Computed values

At the vdW-DF-C09 level, ordered Hg₀.₄Zn₀.₆S₀.₂Se₀.₈ (#160) (remark: doubtful: the gap is so narrow that the bands may be crossed or inverted) shows a calculated band-gap energy of 0.11 eV.

At the HSE06 level, ordered Hg₀.₂₅Zn₀.₇₅S₀.₇₅Se₀.₂₅ (#160) shows a calculated band-gap energy of 2.09 eV.

At the HISS+SOC level, Ti2VMoN2 (Imm2) (-1% uniaxial strain along [001]) shows a calculated band-gap energy of 0.00 eV.

At the evGW0@r²SCAN level, WSSe (#164) ((0001) in-plane biaxial strain of -0.8%) shows a calculated band-gap energy of 1.38 eV. As measured, WSSe (P3m1) has an optical gap of 1.89 eV (film, 1 layer, 4 K, reflectance contrast and photoluminescence).

According to HSE06, Ca2IrPtN2 (Pmmm) has a calculated band-gap energy of 0.00 eV.

According to PBEsol, rock-salt GaN (Fm-3m) has a calculated band-gap energy of 0.52 eV. Measurements on GaN (hexagonal) find a band gap of 3.4 eV (298 K, direct, approximate).

At the HSE06 level, SnNiAu₂ (#123) shows a calculated band-gap energy of 0.00 eV.

At the HISS level, HgPtW (#129) shows a calculated band-gap energy of 0.00 eV.

At the DD-r²SCANH level, ordered Mg₀.₅Zn₀.₅Te (#160) ((0001) in-plane biaxial strain of +0.75%) shows a calculated band-gap energy of 2.52 eV.

According to HSE06, Na3ZnF6 (R3) has a calculated band-gap energy of 0.00 eV.

According to HSE06, ZrP2 (P6/mmm) has a calculated band-gap energy of 0.00 eV.

According to HSE06, ScBaLiAs₂ (#119) has a calculated band-gap energy of 1.20 eV.

At the rev-vdW-DF2 level, In₃Ni₃Rh₃ScY₂ (#44) ((010) in-plane biaxial strain of -0.5%) shows a calculated band-gap energy of 0.00 eV.

According to HSE06+D3(BJ), NiPt2Se6 (R-3) has a calculated band-gap energy of 0.00 eV.

At the HSE06 level, CoZnP₂O₇ (#1) shows a calculated band-gap energy of 4.83 eV.

According to HSE06, PoGa₂S₄ (#87) (ε_biax = +3.6% in the (001) plane, all other strains zero) has a calculated band-gap energy of 2.61 eV.

According to r²SCAN+D3(BJ), Al₂Zn₂Se₃Te₂ (#164) has a calculated band-gap energy of 1.00 eV.

According to LDA, Ga₅P₃Se₃ (#25) has a calculated band-gap energy of 0.59 eV.

According to HSE06, ordered Rb₀.₂₅K₀.₇₅IBr₀.₅Cl₀.₅ (#1) has a calculated band-gap energy of 2.92 eV.

At the DSH level, AlBN₂ (#26) shows a calculated band-gap energy of 6.28 eV.

At the LAK level, HgBe3S2Se2 (Pmm2) (+1.6% biaxial strain in the (001) plane, other dimensions held) shows a calculated band-gap energy of 1.84 eV.

At the HSE06 level, FeMnSi₄ (#123) shows a calculated band-gap energy of 0.00 eV.

According to vdW-DF3-opt2, AuPd (Pmmn) has a calculated band-gap energy of 0.00 eV.

At the GW (G₀W₀@r²SCAN) level, RuOsCaO₆ (#149) shows a calculated band-gap energy of 0.44 eV.